{"formula": "C20H36N4O4P2S4", "sg": "P-1", "xc": "r2SCAN+rVV10", "calculated minimum vertical gap between the valence and conduction bands [eV]": 2.90}
{"formula": "C15H18FeLiN", "sg": "P-1", "xc": "HSE06", "calculated minimum vertical gap between the valence and conduction bands [eV]": 4.69, "calculated band gap with SOC [eV]": 4.69}
{"formula": "rucklidgeite (PbBi2Te4)", "experiment": "band gap 0.23 eV (an indirect gap, at 17 K, by angle-resolved photoemission, on a single crystal)", "xc": "HSE06", "calculated minimum vertical gap between the valence and conduction bands [eV]": 0.94, "calculated band gap with SOC [eV]": 0.10, "calculated Eg^dir (with SOC) [eV]": 0.11}
{"formula": "CsNaCeSe3", "sg": "P2_1/m", "xc": "HSE06", "calculated minimum vertical gap between the valence and conduction bands [eV]": 2.00, "calculated band gap with SOC [eV]": 1.71, "calculated Eg^dir (with SOC) [eV]": 1.79}
{"formula": "Na2MgRhO4", "sg": "P2/m", "xc": "HSE06", "calculated minimum vertical gap between the valence and conduction bands [eV]": 1.16}
{"formula": "Ag5ZnF8", "sg": "I-4", "xc": "HSE06", "calculated minimum vertical gap between the valence and conduction bands [eV]": 1.91}
{"formula": "RbLi2SeCl", "sg": "I4mm", "xc": "HSE06", "calculated minimum vertical gap between the valence and conduction bands [eV]": 4.05, "calculated band gap with SOC [eV]": 3.89}
{"formula": "C6H12O", "sg": "Pc", "xc": "r2SCAN+rVV10", "calculated minimum vertical gap between the valence and conduction bands [eV]": 6.03}
{"formula": "Eu2Te4O11", "sg": "C2/c", "xc": "HSE06", "calculated minimum vertical gap between the valence and conduction bands [eV]": 2.62}
{"formula": "BaFe3(CO3)4", "sg": "R3", "xc": "HSE06", "calculated minimum vertical gap between the valence and conduction bands [eV]": 3.81}
{"formula": "Sr2MnPtO6", "sg": "I4/m", "xc": "HSE06", "calculated minimum vertical gap between the valence and conduction bands [eV]": 0.75}
{"formula": "FeTeBr7", "sg": "P1", "xc": "HSE06", "calculated minimum vertical gap between the valence and conduction bands [eV]": 2.78, "calculated band gap with SOC [eV]": 2.62}
{"formula": "C34H26O4", "sg": "P-1", "xc": "HSE06", "calculated minimum vertical gap between the valence and conduction bands [eV]": 1.88, "calculated band gap with SOC [eV]": 1.85}
{"formula": "KH2PO4", "sg": "P-1", "experiment": "KH2PO4 (tetragonal paraelectric, I-42d): band gap 7.6 eV", "xc": "r²SCAN", "calculated minimum vertical gap between the valence and conduction bands [eV]": 5.99}
{"formula": "Ba3SrSb2O9", "sg": "P-3m1", "xc": "HSE06", "calculated minimum vertical gap between the valence and conduction bands [eV]": 2.89, "calculated band gap with SOC [eV]": 2.73, "calculated Eg^dir (with SOC) [eV]": 2.86}
{"formula": "CsLi6NbO6", "sg": "R-3m", "xc": "HSE06", "calculated minimum vertical gap between the valence and conduction bands [eV]": 5.47, "calculated band gap with SOC [eV]": 5.23}
{"formula": "PbZrS3", "sg": "Pnma", "xc": "HSE06", "calculated minimum vertical gap between the valence and conduction bands [eV]": 2.02, "calculated band gap with SOC [eV]": 2.00, "calculated Eg^dir (with SOC) [eV]": 2.00}
{"formula": "SrFeO2Br", "sg": "C2/m", "xc": "r2SCAN+U", "calculated minimum vertical gap between the valence and conduction bands [eV]": 2.65}
{"formula": "C16H12N2", "sg": "P21/c", "xc": "HSE06", "calculated minimum vertical gap between the valence and conduction bands [eV]": 4.53, "calculated band gap with SOC [eV]": 4.48}
{"formula": "KNaFeBr4", "sg": "P2_1", "xc": "HSE06", "calculated minimum vertical gap between the valence and conduction bands [eV]": 3.65}
{"formula": "NaBaAsF6", "sg": "P312", "xc": "r²SCAN", "calculated minimum vertical gap between the valence and conduction bands [eV]": 4.98}
{"formula": "Li2CuBr4", "sg": "C2/m", "xc": "HSE06", "calculated minimum vertical gap between the valence and conduction bands [eV]": 2.36}
{"formula": "PbGe(BO3)2", "sg": "R-3", "xc": "r²SCAN", "calculated minimum vertical gap between the valence and conduction bands [eV]": 5.09, "calculated band gap with SOC [eV]": 4.31}
{"formula": "C13H12N4O", "sg": "P21", "xc": "HSE06", "calculated minimum vertical gap between the valence and conduction bands [eV]": 4.61, "calculated band gap with SOC [eV]": 4.54}
{"formula": "PtInF6", "sg": "C2/m", "xc": "r2SCAN+rVV10", "calculated minimum vertical gap between the valence and conduction bands [eV]": 1.74, "calculated band gap with SOC [eV]": 1.31}
{"formula": "Mn(CO3)2", "sg": "R-3", "xc": "HSE06", "calculated minimum vertical gap between the valence and conduction bands [eV]": 3.24}
{"formula": "PrHBrCl", "sg": "R3m", "xc": "HSE06", "remark": "4f levels left out", "calculated minimum vertical gap between the valence and conduction bands [eV]": 4.95}
{"formula": "InPTe4", "sg": "P-42c", "xc": "HSE06", "calculated minimum vertical gap between the valence and conduction bands [eV]": 1.03, "calculated band gap with SOC [eV]": 0.98, "calculated Eg^dir (with SOC) [eV]": 1.00}
{"formula": "FrK2Yb(PO4)2", "sg": "P-3m1", "xc": "HSE06", "calculated minimum vertical gap between the valence and conduction bands [eV]": 4.41}
{"formula": "Ba2PuZrO6", "sg": "Fm-3m", "xc": "HSE06", "calculated minimum vertical gap between the valence and conduction bands [eV]": 3.74}
{"formula": "Ca2ZnWN4", "sg": "Pmn2_1", "xc": "HSE06", "calculated minimum vertical gap between the valence and conduction bands [eV]": 3.51, "calculated band gap with SOC [eV]": 3.38, "calculated Eg^dir (with SOC) [eV]": 3.50}
{"formula": "Gd3Sb5O12", "sg": "I-43m", "xc": "HSE06", "calculated minimum vertical gap between the valence and conduction bands [eV]": 4.27, "calculated band gap with SOC [eV]": 4.23}